First-principles data

crystal & symmetry & system & theory & remark & result & experiment \\
\hline
O$_7$P$_2$Pb$_2$ & P2$_1$/c, #14 & +4.5% biaxial strain in the (001) plane, other dimensions held & DFT-PBEsol & - & mean distance to the nearest neighbour 1.669 Å; shortest distance from P to its first shell of neighbours 1.517 Å; longest distance from P to its first shell of neighbours 1.600 Å & - \\
In$_3$O$_{14}$Si$_2$Sr$_3$Ta & P321, #150 & - & SevenNet-l3i5+D3(BJ) (machine-learned potential) & doubtful: the cell is unstable against strain in DFT & elastic constant C44 2.34 GPa; Poisson's ratio (Hill average) 0.448; longitudinal speed of sound in a polycrystal 4.516 km/s; transverse speed of sound in a polycrystal 1.393 km/s; elastic Debye temperature 193.1 K & - \\
RhNiAl2 & C2/m & - & PET-OMat-S (machine-learned potential) & - & energy of formation -0.57 eV/atom & - \\
ordered Zr$_{0.5}$Hf$_{0.5}$O$_2$ & Pnc2, #30 & - & DFT-PBEsol & - & density 7.562 g/cm³; mean distance to the nearest neighbour 2.037 Å; lattice constant a 5.205 Å; lattice constant b 4.941 Å; lattice constant c 5.698 Å; mean distance from the Hf site to its 4 nearest neighbours 2.053 Å & - \\
HfSnS4 & P3m1 & +2.25% shear strain between [1-100] and [11-20] & GLLB-SC & doubtful & hole mass (harmonic mean over directions) 0.472 m_e & - \\
As$_3$GaIn$_2$ & I-4m2, #119 & - & PET-OMat-S+D3(BJ) (machine-learned potential) & - & bulk modulus 57 GPa & - \\
TiCuPtAl & P4mm & - & SevenNet-l3i5 (machine-learned potential) & - & lowest optical phonon at the zone centre (negative if imaginary) 81.10 cm⁻¹ & - \\
wurtzite CdS & P63mc & - & DFT (LDA) & - & energy of formation -0.69 eV/atom & formation enthalpy = -149 kJ/mol, or -0.772 eV/atom (298 K) \\
AcH2 & Fm-3m & -2.25% uniaxial strain along [111] & LDA+SOC & - & calculated band gap 0.00 eV & - \\
CHfN$_2$Zr$_2$ & I4/mmm, #139 & - & PET-MAD-S 1.6 (machine-learned potential) & - & lowest optical phonon at the zone centre (negative if imaginary) 143.9 cm⁻¹ & - \\
BN & Fmm2, #42 & - & GFN1-xTB (tight binding) & - & energy relative to the R3m structure 0.15 meV/atom & - \\
C15 Co$_2$Sc & - & - & revPBE & - & density of states within about 0.2 eV of the Fermi level 1.079 states/eV per atom; spin polarisation near the Fermi level -53.61 %; largest spin moment on one atom 1.178 μB & - \\
AlSb & - & +1% uniaxial strain along [111] & GW (G0W0@PBE) & doubtful: the k-points may have missed a band edge, or a crossing of bands & calculated band gap 1.68 eV & unstrained AlSb (F-43m): band gap = 1.63 eV (300 K, bulk) \\
Si$_5$Sn & Amm2, #38 & - & PET-MAD-S 1.6 (machine-learned potential) & without LO-TO splitting & top optical phonon 502 cm-1 & - \\
BaSrZr2O6 & Pmm2 & -1% uniaxial strain along [100] & DFT-PBEsol & doubtful & hole mass (harmonic mean over directions) 1.431 m_e & - \\
AuIn$_4$ & Ccce, #68 & +1.5% biaxial strain in the (001) plane, other dimensions held & DFT-PBE & - & density of states within about 0.2 eV of the Fermi level 0.413 states/eV per atom; energy relative to the unstrained cell 3.463 meV/atom; mean in-plane stress, positive in tension 1.305 GPa & - \\
Co$_4$Fe$_9$Mn$_3$ & Pmmm, #47 & +1.5% uniaxial strain along [001], other dimensions held & DFT-PBE & - & net moment 2.07 μB/atom & - \\
BiI$_3$ & - & sheet & LAK & - & electron affinity 3.83 eV & - \\
Fe$_2$GeO$_4$ & Fd-3m, #227 & - & DFT-HSE06 & - & net moment 1.14 μB/atom & - \\
ordered AlSe$_{0.625}$S$_{0.375}$ & Pm, #6 & +2.4% biaxial strain in the (001) plane & PBE+D3 & - & hole mass (harmonic mean over directions) 0.453 m_e & - \\
ordered GeSe$_{0.5}$Te$_{0.5}$ & - & sheet, -1% uniaxial strain in its plane, at right angles to a shortest lattice vector & DFT (LDA) & doubtful & mean electron mass 0.14 m_e & - \\
ordered Hf$_{0.5}$Zr$_{0.5}$TiN & P2$_1$, #4 & - & PET-OMat-S (machine-learned potential) & - & volume 14.2 Å³/atom & - \\
C1 Mo1 N3 Ta1 V2 & P3m1 & +2.4% biaxial strain in the (0001) plane, other dimensions held & DFT-r2SCAN & - & density of states at the Fermi level 0.270 states/eV per atom; energy relative to the unstrained cell 24.69 meV/atom; mean in-plane stress, positive in tension 16.26 GPa & - \\
CrSiTe$_3$ & - & sheet, +3% biaxial strain in its plane & DFT-PBE & - & ionization energy 5.32 eV & - \\
Cu$_5$Na$_3$O$_4$ & Cm, #8 & -1.6% biaxial strain in the (001) plane & DFT-PBEsol & - & energy relative to the unstrained cell 1.947 meV/atom & - \\
GeSbScTe$_4$ & R3m, #160 & +1% biaxial strain in the (0001) plane & rVV10 & - & volume 31.7 Å³/atom & - \\
C$_2$Co$_3$Fe$_3$Mg$_2$ & P4mm, #99 & - & DFT-PBEsol & - & density 6.547 g/cm³; mean distance to the nearest neighbour 2.023 Å; lattice constant a 3.752 Å; lattice constant c 7.513 Å; mean distance from the Mg site to its 12 nearest neighbours 2.654 Å & - \\
Rh2O3(II)-type In$_2$O$_3$ & - & - & DFT-r2SCAN & - & volume 12.4 Å³/atom & In2O3 (R-3c): volume = 12.61 Å³/atom (diffraction) \\
Sr2Hg4CdIn & R-3m & - & vdW-DF-cx & - & density of states within about 0.2 eV of the Fermi level 0.392 states/eV per atom & - \\
zinc blende SZn & - & - & HSE06@PBE & - & calculated smallest direct gap 3.406 eV & band gap = 3.8 eV (sphalerite, p-type) \\
BiPbZn$_2$ & Pm, #6 & - & DFT-PBE & - & volume 24.4 Å³/atom & - \\
zinc-blende SiGe & F-43m & - & optB86b-vdW & - & volume 21.6 Å³/atom & - \\